Calculated properties

Calculations on Ir3GaC (Pm-3m) with HSEsol+SOC yield a theoretical band gap of 0.00 eV. With HSE12s, we obtain for tetragonal WRu₃CoSi₅ (#99) (under biaxial strain of +2.4% in the (001) plane) a theoretical band gap of 0.00 eV. With rev-vdW-DF2, we obtain for calomel (HgCl) a theoretical band gap of 2.27 eV. In experiments on HgCl (I4/mmm), the band gap is 3.5 eV. Calculations on a sheet of Ti4Se3Te5 (on the lattice of Zr4Se3Te5) with r2SCAN meta-GGA (remark: doubtful: the gap is so narrow that the bands may be crossed or inverted) yield a theoretical band gap of 0.04 eV. Calculations on monoclinic Ba₂MgAgAl₄ (#12) with HSE06 hybrid DFT yield a theoretical band gap of 0.00 eV. Calculations on tetragonal Rb₂O (#141) with HSE06 hybrid DFT yield a theoretical band gap of 0.76 eV. Calculations on rhombohedral SnTiO₃ (#167) with TASK yield a theoretical band gap of 1.28 eV. When SnTiO3 (R-3) is measured, the band gap is 1.82 eV (powder, diffuse reflectance). Calculations on monoclinic IrInS₄ (#10) (in the unit cell of IrAuS₄) with r2SCAN+D3(BJ)-ATM+SOC yield a theoretical band gap of 0.44 eV.